Simulation summary

intermetallic V4Pd [Fmmm, no. 69] | HSE03 | volume per atom: 13.4 Å^3/atom
PtRh2Zn [Cmmm] | PET-MAD-S 1.6 (machine-learned potential) | volume per atom: 14.0 Å^3/atom
MgFe2O3 (magnesium iron oxide) [C2/m, no. 12], pressurized to 1.5 GPa | HSE (remark: not the ground state; doubtful) | volume per atom: 9.7 Å^3/atom
Ta2Hf2GeSi [P4mm, no. 99] | optPBE-vdW | volume per atom: 18.0 Å^3/atom
HfSn2PtS8 (hafnium tin platinum sulfide) [C2/m, no. 12] | PET-OMAD-S (machine-learned potential) | volume per atom: 22.0 Å^3/atom
intermetallic HfTaNbAl9 [Fmm2, no. 42] | r²SCAN | volume per atom: 16.1 Å^3/atom
TiO2-II [Pbcn], -0.5% biaxial strain in the (001) plane | MACE-MPA-0 (machine-learned potential) | volume per atom: 10.5 Å^3/atom [measured: unstrained TiO2 (P42/mnm): volume 10.41 Å³/atom (diffraction)]
Sn3Ge8Pb [P3m1, no. 156] | GFN1-xTB (tight binding) | volume per atom: 27.5 Å^3/atom
ScTaP2 [P4/mmm] | rev-vdW-DF2 | volume per atom: 16.8 Å^3/atom
CaMg2P2 [P-3m1] | DFT-LDA | volume per atom: 20.7 Å^3/atom
SrAg2Te2 (strontium silver telluride) [I4/mmm, no. 139] | GGA-PBEsol | volume per atom: 26.5 Å^3/atom
Bi2O2Te (bismuth oxytelluride) [I4/mmm, no. 139], (001) biaxial strain, ε = +0.8% | HSE | volume per atom: 20.3 Å^3/atom
NaPdPS4 [I4/mcm, no. 140] | optB88-vdW | volume per atom: 23.6 Å^3/atom [measured: volume 23.33 Å³/atom (diffraction)]
SrCaSbI [R3m] | LAK | volume per atom: 38.9 Å^3/atom
Bi4O7 [P-1], -2% biaxial strain in the (001) plane | MACE-MPA-0 (machine-learned potential) | volume per atom: 15.7 Å^3/atom [measured: unstrained Bi4O7 (P-1): volume 15.47 Å³/atom (diffraction)]
La4Se3S [Pm-3m, no. 221] | r2SCAN-L | volume per atom: 27.6 Å^3/atom
intermetallic AuCu4 [I4/m, no. 87] | HISS | volume per atom: 13.2 Å^3/atom
intermetallic La6Cu3Ni [Amm2, no. 38], uniaxial strain ε = +1% along [010] | HSE | volume per atom: 27.4 Å^3/atom
SrCuSF [P4/nmm, no. 129] | HSE | volume per atom: 17.1 Å^3/atom [measured: volume 16.94 Å³/atom (diffraction)]
In3GaP2Sb2 [Cm, no. 8] | SG4 | volume per atom: 28.1 Å^3/atom
BeZn3S4 (beryllium zinc sulfide) [P-43m, no. 215], uniaxial strain ε = +1.6% along [001] | PET-OMat-S (machine-learned potential) | volume per atom: 18.7 Å^3/atom
VSe (vanadium monoselenide) [Pnma, no. 62] | AM05 | volume per atom: 15.1 Å^3/atom [measured: VSe (P63/mmc): volume 16.59 Å³/atom (diffraction)]
intermetallic IrPtAl2 [Cmmm, no. 65] | GGA-PBEsol | volume per atom: 13.9 Å^3/atom
TlBiS2 [R3m] | r²SCAN | volume per atom: 27.6 Å^3/atom [measured: TlBiS2 (R-3m): volume 26.59 Å³/atom (295 K, diffraction)]
BiTaO4 (bismuth tantalate) [I41/amd, no. 141] | PET-OMAD-S (machine-learned potential) | volume per atom: 15.6 Å^3/atom [measured: BiTaO4 (Pnna): volume 13.72 Å³/atom (diffraction)]
RbScF2BrCl [I4/mmm, no. 139] | DFT-LDA | volume per atom: 22.6 Å^3/atom
C15 NbCr2, (001) biaxial strain, ε = +1.5% | r²SCAN | volume per atom: 13.9 Å^3/atom [measured: unstrained NbCr2 (Fd-3m): volume 14.13 Å³/atom (diffraction)]
3R-niobium disulfide [R3m, no. 160], (0001) biaxial strain, ε = +1% | optB88-vdW | volume per atom: 20.2 Å^3/atom
intermetallic CoRuAg [I4mm, no. 107] | BEEF-vdW (remark: doubtful) | volume per atom: 14.5 Å^3/atom
MnFe2ZnN (manganese iron zinc nitride) [P4/mmm, no. 123] | GGA-PBEsol | volume per atom: 10.2 Å^3/atom
Hg7S4Se3 [R3m] | GGA-PBEsol | volume per atom: 26.8 Å^3/atom
intermetallic LiHfIrPb [F-43m, no. 216] | r²SCAN | volume per atom: 17.2 Å^3/atom